At the rev-vdW-DF2 level, Na2O (space group No. 225) shows an a of 5.546 angstrom. In experiments on it, a = 5.55 Å (295 K).

According to r2SCAN+D4, MnB4 (space group No. 14) has a bulk elastic modulus of 286 GPa. Experimentally, MnB4 (P21/c) has a bulk modulus of 254 GPa (monoclinic, Peierls-distorted, synchrotron powder X-ray diffraction in diamond anvil cell).

At the r2SCAN level, NbCo3 (space group No. 186) shows a magnetization M of 1.23 μB per atom. When NbCo3 (C15, Fd-3m) is measured, the saturation moment per atom is 0.128 μB.

At the PBE+D3 level, La4FeSb2Se10 (space group Pbcm) (remark: D3 may have made this false; in its own antiferromagnetic order) shows a magnetization M of 0.00 μB per atom.

According to r2SCAN-L, RhGa3 (space group P42/mnm) has a V/N of 18.0 Å^3/atom. In experiments on RhGa3 (Cmc21), the volume is 15.56 Å³/atom (diffraction).

At the optB88-vdW level, CsNbB2O6 (space group No. 31) shows a heat of formation of -2.74 eV atom⁻¹.

According to PET-OMat (a learned potential that was trained on PBE), at its own relaxed structure and not DFT's, ZnSeO3 (space group Pbca) has a heat of formation of -1.07 eV atom⁻¹. In the lab, ZnSeO3 (α) shows a formation enthalpy of -636.8 kJ/mol (298 K, approximate, derived from dissolution enthalpy, acid solution calorimetry).

According to LAK, orthorhombic LaFeO3 (space group No. 62) has a heat of formation of -2.86 eV atom⁻¹. Measurements on it find a formation enthalpy of -2.848 eV/atom (298 K).

At the r2SCAN level, spinel ZnCr2S4 (space group No. 227) shows a spin contribution to the Cr magnetic moment of 2.77 Bohr magnetons.

According to PET-OMat (a learned potential that was trained on PBE), at its own relaxed structure and not DFT's, ScAg2 (space group No. 139) has a V/N of 19.0 Å^3/atom.

According to LDA, CaIrO3 (space group No. 63) has a spin contribution to the Ir magnetic moment of 0.00 Bohr magnetons.

At the r2SCAN+D4 level, zinc-blende InP (space group No. 216) shows an elastic constant C33 of 99.8 GPa, an elastic constant C44 of 46.2 GPa and an elastic constant C66 of 46.2 GPa. In the lab, it shows a C44 of 46 GPa (single crystal, 298 K).

According to HSEsol, Sm2Mn3Sb4S12 (space group No. 12) has a V/N of 21.3 Å^3/atom. In experiments on it, the volume is 22.05 Å³/atom (293 K, diffraction).

According to MS2, spinel MgCr2O4 has an a of 8.328 angstrom. Measurements on it find a = 8.333 Å (picrochromite, spinel, 299 K, X-ray diffraction).

According to LDA, thiospinel CuV2S4 has an a of 9.521 angstrom. As measured, CuV2S4 (Fd-3m) has a = 9.824 Å (spinel).

At the r2SCANh level, rock-salt TiN shows a bulk elastic modulus of 309 GPa. Experimentally, TiN (Fm-3m) has a bulk modulus of 318 GPa (rock-salt).

At the LDA level, beta-UO3 (remark: it relaxed far from the starting structure) shows an a of 3.979 angstrom, a unit-cell parameter b of 14.067 angstrom, a c of 9.947 angstrom and a β angle of 99.18 °.

At the r2SCAN+U level, Fe2(SeO3)3 (space group No. 176) shows a theoretical energy band gap of 2.71 eV.

According to PBE0, YAG (Y3Al5O12) (space group No. 230) has a V/N of 10.8 Å^3/atom. Measurements on it find a volume of 10.82 Å³/atom (296 K, diffraction).

At the OFR2 level, 1T-TiS2 (space group No. 164) shows a V/N of 19.3 Å^3/atom. In the lab, it shows a volume of 18.96 Å³/atom (diffraction).

According to LDA, TlAsS2 (space group No. 14) has an a of 5.906 angstrom, a unit-cell parameter b of 11.095 angstrom, a c of 11.818 angstrom and a β angle of 104.38 °.

According to CAM-B3LYP, Ba2GdInTe5 (space group Cmc21) (on the r2SCAN+rVV10 structure) has a theoretical direct band gap of 3.78 eV.

According to r2SCANh, chlorargyrite (AgCl) has an a of 5.552 angstrom. When it is measured, a = 5.55 Å (cubic).

According to PBE0, ferroelectric NaNO2 has a heat of formation of -0.86 eV atom⁻¹. Experimentally, it has a formation enthalpy of -359 kJ/mol (rhombic, 298 K).

At the r2SCAN, at 300 K with vibrations level, c-In2O3 shows a V/N of 13.2 Å^3/atom. Measurements on In2O3 (Ia-3) find a volume of 12.94 Å³/atom (diffraction).

At the MS2 level, ε-FeSi (space group P213) shows a bulk elastic modulus of 247 GPa. In the lab, it shows a bulk modulus of 172 GPa (B20, powder, X-ray diffraction in multianvil apparatus).

According to LAK, SrMn2As2 (space group P-3m1) has an a of 4.366 angstrom and a c of 7.374 angstrom. Experimentally, it has a = 4.29, c = 7.24 Å (trigonal, corrugated honeycomb Mn layers, single crystal, 5 K, single-crystal neutron diffraction).

At the MACE-MPA-0 (a learned potential that was trained on PBE), at its own relaxed structure and not DFT's level, CsCl-type CsI (space group No. 221) shows a V/N of 51.1 Å^3/atom. As measured, it has a volume of 47.62 Å³/atom (diffraction).

According to optB86b-vdW, EuF2 (space group Fm-3m) (remark: the same as without the splitting, since it is a metal in optB86b-vdW) has a highest zone-center phonon frequency with LO-TO splitting of 281 cm^-1. In experiments on EuF2 (Fm-3m), the zone-centre LO phonon is 347 cm⁻¹ (fluorite, 298 K).

At the r2SCAN+D3 level, zircon-type LuPO4 (space group No. 141) shows a bulk elastic modulus of 167 GPa. Experiment gives LuPO4 (I41/amd) a bulk modulus of 184 GPa (powder, high-pressure X-ray diffraction).

At the r2SCAN level, NaCl-type LiBr shows a V/N of 20.6 Å^3/atom. When it is measured, the volume is 20.81 Å³/atom (diffraction).

According to r2SCAN+rVV10 with independent particles and HSE06's gap, where absorption reaches 1 per μm, CsCl-type TlCl (geometry optimized at the r²SCAN+rVV10 level) has a theoretical optical gap of 2.75 eV. As measured, it has a band gap of 3.2 eV (cubic).